Simulation summary

Ga$_3$Al$_3$P$_4$As$_2$ (space group Pmm2)
functional: GW (G0W0@PBE)
calculated direct band gap: 2.160 eV

galena (lead monosulfide)
functional: DFT (LDA)
remark: without LO-TO splitting
highest optical phonon frequency at Γ: 58 1/cm
measured: highest zone-centre phonon = 65.04 cm⁻¹ (300 K, zone-centre TO phonon)

CuPt-type InGaAs$_2$
functional: DFT-PBE
polycrystalline shear wave velocity: 2.419 km/s
Debye characteristic temperature from elastic data: 267.9 K

ordered MgS0.25Se0.25Te0.5 (space group P-42m), (001) plane strained biaxially by -1%
functional: DFT-PBEsol
remark: without LO-TO splitting
highest optical phonon frequency at Γ: 306 1/cm

Gd$_2$Au$_2$GaBi intermetallic (space group P-6m2)
functional: DFT-r2SCAN
magnetic moment: 2.50 Bohr magnetons per atom

ReVS4 (space group P-6m2)
functional: MS2
density of states N(E) averaged over approximately E$_F$ ± 0.2 eV: 0.877 states/eV per atom

cubic diamond (carbon), ε_[001] = -1%, uniaxial
functional: DFT (LDA)
calculated direct band gap: 5.444 eV
measured: unstrained C (diamond, Fd-3m): smallest direct gap = 7.4 eV (298 K)

Y$_2$GeSnO$_7$ (space group Cm), -2.25% biaxial (010) strain at constant perpendicular cell length
functional: DFT-PBE
remark: doubtful
hole effective mass m$_h$* harmonically averaged over directions: 3.518 m_e

CrTaS$_2$Se$_2$ (space group P3m1), (0001) in-plane biaxial strain of +1.5%
functional: DFT (LDA)
volume per atom: 18.1 Å³ per atom

indium gallium phosphide InGa$_3$P$_4$ (space group R3m), ε_[1-100] = +2.4%, uniaxial
functional: DFT (LDA)
conduction-band effective mass: 0.12 m_e

tantalum niobium phosphide TaNbP$_2$ (space group Pc)
functional: PET-MAD-S 1.6+D3(BJ) (machine-learned potential)
volume per atom: 15.6 Å³ per atom

yttrium scandium indium nitride YSc$_2$In$_3$N$_6$ (space group P3m1), (0001) in-plane biaxial strain of +1%
functional: PET-MAD-S 1.6 (machine-learned potential)
volume per atom: 12.6 Å³ per atom